Calculated properties

N [P1̄], uniaxial strain ε = +0.75% along [010]; DFT-LDA; electron effective mass: 1.35 electron masses
Pd1 Sn3 [Cmce], +0.5% (001) biaxial strain; DFT (PBEsol); density of states within about 0.4 eV of the Fermi level: 0.370 states/eV per atom; energy relative to the unstrained cell: 0.349 meV/atom; mean in-plane stress, positive in tension: 0.666 GPa
Au1 Cl3 [P2₁/c], at 1.5 GPa; evGW0@r²SCAN; theoretical band gap: 3.2 eV
Ag4 Bi1 Pb1 [F4̄3m]; WC; volume: 21 Å³ per atom
Al1 Co2 Ge1 Mn2 Ti2 [P4̄m2]; PET-OMat-S (machine-learned potential) (remark: without LO-TO splitting); highest zone-center phonon: 366 cm⁻¹
Rb3Cs3Cd6AsP5 [P31m]; DFT (PBEsol) (remark: doubtful: the gap is so narrow that the bands may be inverted); hole mass (harmonic mean over directions): 0.058 m_e
Ba1 Co1 O6 Sr1 V1 [F4̄3m]; TM; theoretical smallest direct gap: 0.613 eV
Al3 Ge1 Mn1 Si1 Y3 [P6̄], moments aligned ferromagnetically; hybrid DFT (HSE06); density of states within about 0.4 eV of the Fermi level: 0.336 states/eV per atom; spin polarisation near the Fermi level: 5.57 %; largest spin moment on one atom: 3.608 μB
famatinite-type In₀.₇₅Ga₀.₂₅As, uniaxial strain ε = +3% along [001]; DFT (r2SCAN); mean transverse strain: -0.987 %
ZrNbGa [I4/mmm]; DFT (r2SCAN); density of states within about 0.2 eV of the Fermi level: 0.802 states/eV per atom
La5 Nb2 O12 [C2/m]; MACE-MPA-0 (machine-learned potential); volume: 16 Å³ per atom
Ni5GaSe2 [I4/mmm], -3% biaxial strain in the (001) plane, other dimensions held; vdW-DF-cx; density of states within about 0.2 eV of the Fermi level: 0.490 states/eV per atom
VMoNi8 [P4/m], +1.6% uniaxial strain along [100]; r²SCAN+SOC; theoretical band gap: 0.0 eV
ZrHfGaC [P3m1], on the lattice of ZrNbGaC; DFT (r2SCAN); density of states within about 0.4 eV of the Fermi level: 0.329 states/eV per atom
Cu1 Lu1 O2 [R3̄m]; DFT (PBEsol); volume: 14 Å³ per atom
Hf2 N1 Zr1 [Cmmm]; DFT (PBEsol); formation energy: -1.0 eV per atom
Bi4 Cu3 La3 [I4̄3d]; hybrid DFT (HSE06) (remark: doubtful: it includes the strain energy of another functional's geometry); formation energy: -0.8 eV per atom
Al5 Ir1 Ta2 [C2/m]; HSE03; volume: 16 Å³ per atom
Ag2 Pt5 Zr1 [I4/mmm], constrained to the ZrPt₅Cu₂ lattice; SevenNet-l3i5 (machine-learned potential); bulk modulus: 289 GPa
As3 Bi1 Ga4 [P4̄3m]; DFT (r2SCAN); energy relative to the Amm2 order: -4.022 meV/atom
In1 N6 Sc5 [P2/m]; DFT (r2SCAN); volume: 12 Å³ per atom
Ce1 Ni1 [Cmcm], uniaxial strain ∥ [010]: +1%, transverse dimensions constant; HISS; theoretical band gap: 0.0 eV; vs lab value: unstrained Ce1 Ni1 (Cmcm): band gap 0 eV (a metal, no gap)
C₂H₄O₂SSe [Pc]; SevenNet-0+D3(BJ) (machine-learned potential); volume: 12 Å³ per atom; vs lab value: volume 11.87 Å³/atom (173 K, diffraction)
Al2 Lu1 Ni1 [Cmcm]; HLE17; density of states within about 0.2 eV of the Fermi level: 0.409 states/eV per atom